First-principles data

MnN (manganese mononitride) in P6_3/mmc, hexagonal
functional: r²SCAN
max. atomic moment: 3.19 Bohr magnetons
magnetisation μ0M: 0.00 T
unsigned degree of spin polarisation at EF: 0.00 %
min(E_non-FM) − EFM: -41 meV per magnetic atom
expt.: MnN (theta-MnN, tetragonally distorted NaCl type, I4/mmm): ordered moment = 3.3 μB (for Mn, 300 K, neutron powder diffraction)